Compound; Space group; measured; Functional; Remark; Result
Ga2PdO3; Cm, no. 8; -; r2SCAN; the magnetic order is undecided; "largest atomic moment 0.30 μB; magnetisation 0.02 T; size of the spin polarisation at Fermi level 15 %; lead of parallel spins over the best other order 0.0 meV per magnetic atom"
Cu2SnS3; Cc; formation enthalpy = -263.8 kJ/mol (powder, measured enthalpy of 2CuS + SnS reaction); r²SCAN+rVV10; -; formation energy -0.43 eV per atom